compound; space group; system; method; remark; result; expt.
Y3PdZn3Si2; P31m; neutral Zn-on-Si antisite, 27-atom cell; r²SCAN+D3(BJ); -; density of states N(E) averaged over approximately E_F ± 0.4 eV 0.431 states/eV per atom; -
tetragonal AgO3Ta(101) slab; -; 4.8-Å-thick slab; DFT-HSE06; doubtful: the cells may differ in a second way, such as a distortion that only some of them made, so their differences needn't come from the stated change; conduction band minimum below the vacuum level 3.3 eV; -
Al5TaTi4; P2/m; neutral antisite Ta on the Ti sublattice (Ta_Ti) (next to 8 Al and 4 Ti), simulation box of 30 atoms; DFT-r2SCAN; -; "average outward displacement of the defect's nearest neighbors 0.001 Å; largest host-atom relaxation distance 0.017 Å"; -
GePdS2Te; C2/m; -; r²SCAN+rVV10; -; computed band gap 1.1 eV; -
Au13Cu3; Amm2; Hg incorporated on the Au sublattice (Hg_Au) (site 4 of 7), 1 in every 26 substituted; MACE-MPA-0 (machine-learned potential); -; substitutional energy 0.2 eV; -
Al2PSb; Pmc21; (010) surface, 14.2 Å film; DFT-PBEsol; -; conduction band minimum below the vacuum level 4.2 eV; -
SrGe2As2; R-3m; sheet, 2 layers; HSEsol; -; VBM depth below vacuum 4.2 eV; -
AuFe2Rh; I4/mmm; -; DFT-PBEsol; -; "lattice parameter a 3.816 Å; c-axis length 7.404 Å; calculated density 12.68 g/cm3; average nearest-neighbor distance 2.658 Å; shortest interatomic distance 2.658 Å"; -
Na2PtTe2(010) slab; Cmc2_1; 11.4-Å-thick slab; BEEF-vdW; -; VBM depth below vacuum 4.6 eV; -
InNZr2; P6_3/mmc; W incorporated on the Zr sublattice (W_Zr), x_W = 25%; DFT-PBEsol; -; density of states N(E) averaged over approximately E_F ± 0.4 eV 0.469 states/eV per atom; -
CoHfMnNb; F-43m; neutral O interstitial defect (O_i), simulation box of 32 atoms; DFT-PBEsol; -; largest host-atom relaxation distance 0.361 Å; -
zinc-blende Si0.5Ge0.5; -; Rh incorporated on the Si sublattice (Rh_Si), 1 in every 16 substituted; DFT-HSE06; doubtful: it includes the strain energy of another functional's geometry; substitutional energy 0.9 eV; -
CaIrO3; P6_322; vanadium incorporated on the Ir sublattice, 1 in every 6 substituted; DFT-r2SCAN; -; "lattice parameter a 5.462 Å; c-axis length 5.176 Å; mean distance between the dopant and its 6 nearest neighbours 1.914 Å; ΔV/V (per-atom volumes) -0.953 %"; -
Ga3PtSr; I4mm; -; DFT-HSE06; doubtful: it includes the strain energy of another functional's geometry; formation energy from the elements -0.7 eV atom⁻¹; -
AuBa2Cu(010) slab; Amm2; 9.1-Å-thick slab; HSE03; doubtful: it includes the strain energy of another functional's geometry; surface energy 0.5 J/m^2; -
AgAlHfPd(110) slab; F-43m; 9.1-Å-thick slab; DFT-HSE06; -; electron work function 4.1 eV; -
Co3Pt; I4/mmm; neutral Pt vacancy, 32-atom cell, Co-rich; DFT-r2SCAN; -; energy of formation 1.8 eV; -
Ge3SeTe2; P3m1; -; DFT-r2SCAN; -; formation energy from the elements -0.1 eV atom⁻¹; -
La2Pd4ScSi3; P-4m2; neutral vacancy on the Pd sublattice (V_Pd) (site 3 of 3), simulation box of 30 atoms; DFT-r2SCAN; -; density of states N(E) averaged over approximately E_F ± 0.4 eV 0.638 states/eV per atom; -
Br12CSc7; R3; -; HISS; doubtful: a missing or small moment may come from starting with too little spin, or none; density of states N(E) averaged over approximately E_F ± 0.4 eV 0.279 states/eV per atom; -
16H polytype of CdI2; P63mc; -; HSE06+D3; -; computed band gap 3.3 eV; CdI2 (P-3m1): band gap = 3.48 eV (an indirect gap, at 77 K, by optical absorption, on a single crystal)
F3Na; R-3m; -; DFT-PBEsol; -; electron band mass 1.95 m₀; -
Cd2S2Se3Zn3; Imm2; -; M06-2X; -; "computed max. energy gap near E_F 4.441 eV; computed E_gap (HOMO-LUMO) 4.441 eV"; -
CrIn2MnO6; P1; neutral vacancy on the O sublattice (V_O) (site 1 of 6), relative to the pure elements, supercell of 30 atoms; optB88-vdW; doubtful: it includes the strain energy of another functional's geometry; energy of formation 4.5 eV; -
FeLa2O6Sc; P-1; neutral Li interstitial defect (Li_i), simulation box of 30 atoms; TASK; not the ground state; "total spin magnetic moment of the cell 14 Bohr magnetons; maximum spin magnetic moment on a single atom 4.151 Bohr magnetons"; -
L12 Pt3Sn; Pm-3m; Al incorporated on the Pt sublattice (Al_Pt), 1 in every 24 substituted; N12; -; density of states N(E) averaged over approximately E_F ± 0.4 eV 0.366 states/eV per atom; -
CrH6Sc2; Fm-3m; Mn incorporated on the Cr sublattice (Mn_Cr), 1 in every 4 substituted; AM05; doubtful; "total spin magnetic moment of the cell 0.051 Bohr magnetons; maximum spin magnetic moment on a single atom 0.005 Bohr magnetons"; -
KPb2Rb3Zn2; Pm; -; DFT-PBEsol; -; average volume per atom 38 Å³/atom; -
LaO3Sc; P-6m2; -; DFT-HSE06; -; computed band gap 2.9 eV; LaO3Sc (Pnma): band gap = 6.0 eV (onset of optical conductivity)
Y2Ir4Ge3Si; P-4m2; -; DFT-r2SCAN; -; density of states N(E) averaged over approximately E_F ± 0.4 eV 0.448 states/eV per atom; -
SnGe5Se3TeS2; Cm; -; PET-OMat-S (machine-learned potential); -; average volume per atom 25 Å³/atom; -
Pd5Cu2Sb; Fmmm; Mn substituting for Cu, 1 in 8; DFT-PBEsol; -; substitutional energy 0.1 eV; -